At the DFT (PBEsol) level, TaTiN in P4/nmm (-0.5% biaxial strain in the (100) plane) shows a density of states within about 0.2 eV of the Fermi level of 0.985 states/eV per atom.

According to DFT (PBEsol), B2 CoAl in Pm-3m has a density of states within about 0.2 eV of the Fermi level of 0.424 states/eV per atom, a mean Fermi velocity of 3.223 10⁵ m/s, a Drude plasma energy (mean over directions) of 4.006 eV, a resistivity times mean free path, ρλ (mean over directions) of 17.18 10⁻¹⁶ Ω m², a Drude plasma energy (in the basal plane) of 4.066 eV and a Drude plasma energy (along c) of 4.076 eV.

According to DFT (PBEsol), hexagonal Zr4GaAlC2 in #187 has a density of states within about 0.2 eV of the Fermi level of 0.345 states/eV per atom.

According to DFT (PBEsol), tetragonal TiRu in #129 has a density of states within about 0.2 eV of the Fermi level of 0.838 states/eV per atom and a mean Fermi velocity of 3.281 10⁵ m/s.

At the r2SCAN meta-GGA level, hcp Cd in P63/mmc shows a density of states within about 0.2 eV of the Fermi level of 0.202 states/eV per atom and a mean Fermi velocity of 15.11 10⁵ m/s.

According to DFT (PBEsol), cubic TiAg in #221 (using the MgAg cell parameters) has a density of states within about 0.2 eV of the Fermi level of 0.946 states/eV per atom, a mean Fermi velocity of 2.787 10⁵ m/s, a spin polarisation near the Fermi level of 3.72 % and a largest spin moment on one atom of 0.725 μB.

According to DFT (PBEsol), theta-Ni2Si in P63/mmc has a density of states within about 0.2 eV of the Fermi level of 0.549 states/eV per atom.

According to DFT (PBE), monoclinic Mo3FeN4 in #10 (uniaxial [010] strain of +1.5%) has a density of states within about 0.2 eV of the Fermi level of 0.591 states/eV per atom, a spin polarisation near the Fermi level of 1.69 %, a largest spin moment on one atom of 2.563 μB, an energy relative to the unstrained cell of 2.639 meV/atom and a uniaxial stress, positive in tension of 5.733 GPa.

According to DFT-LDA, θ-CuGa2 (+1.5% uniaxial deformation along [110], cell otherwise fixed) has a density of states within about 0.2 eV of the Fermi level of 0.247 states/eV per atom, a mean Fermi velocity of 11.31 10⁵ m/s, an energy relative to the unstrained cell of 1.819 meV/atom and a uniaxial stress, positive in tension of 2.498 GPa.

According to DFT-LDA, hexagonal TaMo2CN2 in #187 (using the TaNb2CN2 cell parameters) has a density of states within about 0.2 eV of the Fermi level of 0.326 states/eV per atom.

According to r2SCAN meta-GGA, SiGe in I-4m2 has a density of states within about 0.2 eV of the Fermi level of 0.346 states/eV per atom and a mean Fermi velocity of 13.52 10⁵ m/s.

At the DFT (PBEsol) level, MoFeSn in P63/mmc (-1% biaxial strain in the (0001) plane) shows a density of states within about 0.2 eV of the Fermi level of 0.850 states/eV per atom, a largest spin moment on one atom of 2.009 μB, an energy relative to the unstrained cell of 3.708 meV/atom and a mean in-plane stress, positive in tension of -3.750 GPa.

At the r2SCAN meta-GGA level, tetragonal trilithium antimonide in #123 shows a density of states within about 0.2 eV of the Fermi level of 0.455 states/eV per atom and a mean Fermi velocity of 5.428 10⁵ m/s.

At the rSCAN level, hexagonal Ta2NbC3 in #189 (using the Ta2NbN3 cell parameters) shows a density of states within about 0.2 eV of the Fermi level of 0.590 states/eV per atom.

At the r2SCAN meta-GGA level, B2 IrAl in #221 (at 7.5 GPa) shows a density of states within about 0.2 eV of the Fermi level of 0.214 states/eV per atom, a mean Fermi velocity of 5.283 10⁵ m/s and a melting point of 3031 K. Measurements on IrAl (Pm-3m) at ambient pressure find a melting point of 2393 K (phase-diagram study by thermal analysis).

According to r2SCAN meta-GGA, orthorhombic Au2SnPSb in #38 has a density of states within about 0.2 eV of the Fermi level of 0.296 states/eV per atom.

According to DFT (PBE), trigonal TiZr2N3 in #164 has a density of states within about 0.2 eV of the Fermi level of 0.357 states/eV per atom.

At the DFT (PBEsol) level, RhCo in R-3m (-0.8% uniaxial strain along [0001]) shows a density of states within about 0.2 eV of the Fermi level of 1.534 states/eV per atom, a mean Fermi velocity of 3.612 10⁵ m/s, a spin polarisation near the Fermi level of -14.25 %, a largest spin moment on one atom of 1.689 μB, an energy relative to the unstrained cell of 1.106 meV/atom and a uniaxial stress, positive in tension of -3.166 GPa.

At the SCAN level, tetragonal NbMoC2 in #123 shows a density of states within about 0.2 eV of the Fermi level of 0.456 states/eV per atom and a mean Fermi velocity of 6.919 10⁵ m/s.

At the r2SCAN meta-GGA level, cubic WFe2Al in #225 (remark: not the ground state) shows a density of states within about 0.2 eV of the Fermi level of 0.700 states/eV per atom, a mean Fermi velocity of 1.975 10⁵ m/s, a spin polarisation near the Fermi level of 93.29 % and a largest spin moment on one atom of 0.663 μB.

At the DFT (PBEsol) level, L10 NiFe in P4/mmm (+0.75% uniaxial strain along [001]) shows a density of states within about 0.2 eV of the Fermi level of 0.642 states/eV per atom, a mean Fermi velocity of 4.624 10⁵ m/s, a spin polarisation near the Fermi level of -42.84 % and a largest spin moment on one atom of 2.678 μB. In experiments on unstrained Fe0.5Ni0.5 (alloy, Fm-3m), the ordered moment is 2.6 μB (for Fe, neutron diffraction and magnetometry).

According to DFT-LDA, a nanosheet of SnCuO2 (uniaxially strained in-plane by +1.5%, normal to a shortest lattice vector) (remark: doubtful) has a density of states within about 0.2 eV of the Fermi level of 0.291 states/eV per atom.

At the r2SCAN meta-GGA level, orthorhombic ZrPtSi2 in #31 ((010) plane strained biaxially by +2.4%) shows a density of states within about 0.2 eV of the Fermi level of 0.309 states/eV per atom.

According to r2SCAN+D4, hexagonal BiSbTe4 in #187 has a density of states within about 0.2 eV of the Fermi level of 0.665 states/eV per atom.